First-principles data

CsCl-type MnNi(110) surface (film thickness 10.3 Å) was studied in DFT-PBEsol, where its net magnetization equals 2.2 μ_B/atom.

Bi substituting for Si (Bi_Si) in tetragonal PbSiGe2 (space group No. 115) (1 out of 8) was studied in DFT-PBEsol, where its mean density of states in a window of roughly ±0.4 eV centred on EF equals 0.176 states/eV per atom.

cubic ZnS(110) surface (film thickness 5.7 Å) was studied in HSE06+D3(BJ), where its electron affinity equals 3.3 eV. Experimentally, the (110) surface of ZnS (F-43m) has an electron affinity of 3.8 eV ((110) face, photoemission ionisation energy minus band gap).

orthorhombic BiSrO2Br(100) surface (space group No. 63) (film thickness 5.9 Å) was studied in DFT-PBE, where its specific surface energy equals 0.7 J m⁻².

Within PET-OMat-S (machine-learned potential), monoclinic Ni5Pd (space group No. 12) is found to have an E_form of 0.0 eV per atom.

Within PBEsol+D3(BJ), a two-dimensional (2D) nanosheet of monoclinic H4MgCdO4 (space group No. 12) (2 layers thick) is found to have an electron affinity of 1.4 eV.

A two-dimensional (2D) nanosheet of rhombohedral In2SeS (space group No. 160) (3 layers thick) was studied in r2SCAN+D4 (remark: doubtful), where its IP equals 6.1 eV.

Within DFT-HSE06, S substituting for O in a sheet of H3OCl (1 in 4) (remark: doubtful) is found to have an IP of 8.7 eV.

trigonal WTiC (space group No. 156) was studied in DFT-PBE, where its cell parameter a equals 3.010 Å, its c equals 4.833 Å, its crystallographic density Dx equals 10.67 g/cm³, its ⟨dNN⟩ equals 2.122 Å and its shortest interatomic distance equals 2.116 Å.

Within DFT-PBEsol, hcp Cd(0001) surface (film thickness 10.6 Å) is found to have a ⟨dNN⟩ of 2.994 Å, a height difference between the highest and lowest nuclei in the film of 7.931 Å and a shortest interatomic distance of 2.994 Å.

Within DFT-r2SCAN, a slab model of the (0001) surface of SnMn3 (t ≈ 8 Å, outermost Mn atoms replaced with Ti) (remark: doubtful) is found to have a work function Φ of 4.4 eV.

Within DFT-PBEsol, tetragonal TaGaCa2O6 (space group No. 87) is found to have a highest zone-center phonon frequency of the computed cell of 848.2 cm-1.

rhombohedral Hg2AsI (space group No. 160) was studied in PET-OMAD-S (machine-learned potential), where its C44 equals 1.90 GPa and its isotropic Poisson ratio (VRH) equals 0.391.

A two-dimensional (2D) nanosheet of monoclinic MoTe2 (space group No. 11) (1L nanosheet) was studied in DFT (LDA), where its mean density of states in a window of roughly ±0.2 eV centred on EF equals 0.197 states/eV per atom.

orthorhombic AlBN2 (space group No. 26) was studied in MACE-MPA-0 (machine-learned potential), where its E_form equals -1.1 eV per atom.

Within SevenNet-l3i5 (machine-learned potential), a neutral Rb-on-Ba antisite defect (Rb_Ba) (site 1 of 2) in hexagonal Ba6KRb (space group No. 187) (24-atom supercell, referenced to the pure elements) is found to have a defect formation energy of 0.1 eV.